DFT results

formula, space group, system, experiment, theory, remark, result
Pb3SnSeTe2S, C2, -, -, r²SCAN, "doubtful: the cells may differ in a second way, such as a distortion that only some of them made, so their differences needn't come from the stated change", energy per atom referenced to the Pmm2-ordered phase with 46% unlike pairs -5.069 meV atom⁻¹
AgV₈, I4/mmm, -, -, PET-MAD-S 1.6 (machine-learned potential), -, E_f 0.06 eV per atom
MoCl₆, P-31m, pressure: 1 GPa, -, PBEsol+DMFT, -, highest long-lived on-site d-electron moment in the paramagnetic (PM) phase 0.071 μ_B; largest instantaneous d-shell moment m_inst 1.698 μ_B
InFeY₃, Pm-3m, -, -, PET-OMat-S (machine-learned potential), -, longitudinal wave velocity of the polycrystalline aggregate 3.661 km s⁻¹; aggregate shear-wave velocity VS 1.750 km s⁻¹; θD^el 194.7 K
Cu₃SrBa₂As₃, R32, "ordered, space group R32, 58% unlike pairs", -, TM, doubtful: it includes the strain energy of another functional's geometry, energy per atom referenced to the R32-ordered phase with 67% unlike pairs -1.429 meV atom⁻¹
In₂Hf₃, R-3m, pressure: 2 GPa, -, LDA, -, mean atomic volume 20.2 A^3/atom
Pd₂Te₃, R-3m, -, -, HSE06, doubtful: it includes the strain energy of another functional's geometry, E_f -0.37 eV per atom
In₃Cu₃Pd₄Ni₂, P3m1, -, -, SevenNet-l3i5 (machine-learned potential), -, lowest Γ-point phonon frequency excluding acoustic modes (imaginary reported as negative) 21.09 1/cm
C₄H₅IN₂O, P-1, pressure: 4 GPa, "C4H5IN2O (P-1) at ambient pressure: volume 12.42 Å³/atom (296 K, diffraction)", rVV10, doubtful: the cell isn't fully relaxed, mean atomic volume 9.9 A^3/atom
In2GaAlP4, P3m1, -, -, GGA-PBEsol, -, stiffness matrix element C33 156.1 GPa; stiffness matrix element C44 30.59 GPa; Poisson's ratio from the Hill-averaged bulk and shear moduli 0.283; HV (empirical estimate) 5.702 GPa; longitudinal wave velocity of the polycrystalline aggregate 5.513 km s⁻¹; aggregate shear-wave velocity VS 3.033 km s⁻¹
Ca4N2BrI, R-3m, -, -, r²SCAN, -, θD^el 376.6 K
PdCo₄Fe₅, P4/mmm, -, -, MACE-MPA-0 (machine-learned potential), -, stiffness matrix element C44 122.5 GPa; Poisson's ratio from the Hill-averaged bulk and shear moduli 0.314; longitudinal wave velocity of the polycrystalline aggregate 5.946 km s⁻¹; aggregate shear-wave velocity VS 3.096 km s⁻¹; θD^el 448.5 K
Hf₆Sb₂As, P-62m, -, -, PET-OMat-S (machine-learned potential), without LO-TO splitting, highest optical phonon frequency at Γ 260 1/cm
MgCuGaTe3, Cm, on the lattice of MgCuInTe3, -, HSE06, -, calculated lowest direct band-gap energy E_dir 1.048 eV; Voigt–Reuss–Hill shear modulus 19.40 GPa; Hill-averaged Young's modulus 48.53 GPa; Poisson's ratio from the Hill-averaged bulk and shear moduli 0.251; longitudinal wave velocity of the polycrystalline aggregate 3.516 km s⁻¹; aggregate shear-wave velocity VS 2.028 km s⁻¹
Ga₄Cu₃PdY₂, P-4m2, -, -, PET-OMat-S (machine-learned potential), without LO-TO splitting, highest optical phonon frequency at Γ 248 1/cm
wurtzite HgTe, -, lattice parameters set to CdTe values, "unstrained HgTe (F-43m): Poisson's ratio 0.35 (290 K, Hill average from single-crystal stiffnesses), longitudinal speed of sound 2.76 km/s (298 K); unstrained HgTe (sphalerite, F-43m): Debye temperature 141 K", Stillinger-Weber (force field), -, stiffness matrix element C44 13.00 GPa; Poisson's ratio from the Hill-averaged bulk and shear moduli 0.343; longitudinal wave velocity of the polycrystalline aggregate 2.745 km s⁻¹; aggregate shear-wave velocity VS 1.341 km s⁻¹; θD^el 138.4 K
CdLaSbS, R-3m, -, -, MACE-MPA-0 (machine-learned potential), -, lowest Γ-point phonon frequency excluding acoustic modes (imaginary reported as negative) 28.41 1/cm
chalcopyrite ZnGeAs2, I-42d, at 0.5 GPa, "ZnGeAs2 (chalcopyrite, I-42d) at ambient pressure: band gap 1.15 eV (300 K)", EV93, -, calculated lowest direct band-gap energy E_dir 0.659 eV
Bi₂Se₂S, R3m, -, -, sX-LDA, -, calculated bandgap energy 0.72 eV
CaBaNH, P6₃mc, -, -, HSE06+BSE, -, median photon energy of the optical transitions 4.428 eV
Zn₄Rh₈CdMgSi₂, I4/mmm, sheared by +4.5% between the [001] and [100] axes, -, r²SCAN, -, nearest-neighbor distance averaged over all atoms 2.524 angstrom; smallest first-neighbour distance of rhodium 2.485 angstrom; distance from rhodium to the furthest atom in its first coordination sphere 3.013 angstrom
CdPbF₄, C2/m, lattice parameters set to PbCuF₄ values, -, optPBE-vdW, -, directionally averaged hole effective mass (harmonic mean) 4.103 m_e
AlCuSe₂, Cm, lattice parameters set to CuAlS₂ values, "unstrained AlCuSe2 (chalcopyrite, I-42d): refractive index 2.6", GAM, -, strong-absorption edge at α = 10 × 10⁴ cm⁻¹ 2.667 eV; R at 589 nm 27.07 %; index of refraction at 589 nm 3.142; k (589 nm) 0.277; index of refraction at 193 nm 2.314; k (193 nm) 2.308
Pd₄Zr₂HfAs₄, Pm, "under uniaxial strain of +2.25% in the [001] direction, other dimensions fixed", -, GGA-PBEsol, -, calculated bandgap energy 0.00 eV
cubic Cu₅Lu, -, lattice parameters set to UCu₅ values, -, GGA-PBEsol, -, lowest Γ-point phonon frequency excluding acoustic modes (imaginary reported as negative) 99.01 1/cm
PdCo, Pmma, ε_biax = +1.5% in the (001) plane, -, MEAM (force field), -, energy relative to the unstrained structure 9.855 meV atom⁻¹; avg. in-plane stress (+ = tension) 7.845 GPa
rutile WO₂, -, -, WO2 (P21/c): volume 11.09 Å³/atom (diffraction), rMS-RPBEl, -, mean atomic volume 11.2 A^3/atom
B7Bi3As2Sb2, R3m, -, -, HSE06, -, calculated lowest direct band-gap energy E_dir 0.855 eV
Pt2PbGa2, P63/mmc, -, -, r2SCAN+rVV10, -, calculated bandgap energy 0.00 eV
SnNaPO₅, C2/c, -, -, GGA-PBEsol, -, E_f -2.08 eV per atom
Ge₂Bi₂Te₅, P1, "ordered, space group P1, 61% unlike pairs", -, r²SCAN, -, electron effective mass m* 0.13 m_e
NiCo₂Ru, Cm, -, -, LDA, -, density of states within about 0.2 eV of the Fermi energy 1.555 states/eV per atom; avg. Fermi velocity vF 2.347 10⁵ m/s; degree of spin polarisation around EF -7.93 %; max. atomic spin moment ms 1.006 μ_B